Simulation summary

Q: What does r²SCAN+U give for O7Pu2Rb2 (space group P2_1/c, No. 14)?
A: The mean atomic volume is 17 A^3/atom.

Task: estimate the r²SCAN result for As3Ca2MgNi4 (space group P-4m2, No. 115).
Answer: mean atomic volume 16 A^3/atom

Q: What does r²SCAN give for NpO6Ra2Sc (space group Fm-3m, No. 225)?
A: The mean atomic volume is 16 A^3/atom.

Q: What does r²SCAN+rVV10 give for Ag2MgAlTe4 (space group I-4)?
A: The mean atomic volume is 31 A^3/atom.

Q: What does r²SCAN give for Ga3IrSc2 (space group Fmmm, No. 69)?
A: The mean atomic volume is 17 A^3/atom.

Task: estimate the r²SCAN result for CrKP2S7 (space group C2, No. 5).
Answer: mean atomic volume 24 A^3/atom
As measured, it has a volume of 23.16 Å³/atom (diffraction).

Q: What does r²SCAN+rVV10 give for CuRbSe3Zr (space group P2_1/m, No. 11)?
A: The mean atomic volume is 26 A^3/atom.

Q: What does r²SCAN+U give for BrCr2O4P (space group P2_1/c, No. 14)?
A: The mean atomic volume is 14 A^3/atom.

Task: estimate the r²SCAN result for Li2O6PaPu (space group R-3, No. 148).
Answer: mean atomic volume 13 A^3/atom

Task: estimate the r²SCAN result for HfMn5 (space group F-43m, No. 216).
Answer: mean atomic volume 14 A^3/atom

Q: What does r²SCAN give for Mn5Ta6V (space group Cmmm, No. 65)?
A: The mean atomic volume is 14 A^3/atom.

Task: estimate the r²SCAN result for SrPtAs2 (space group P2/m).
Answer: mean atomic volume 24 A^3/atom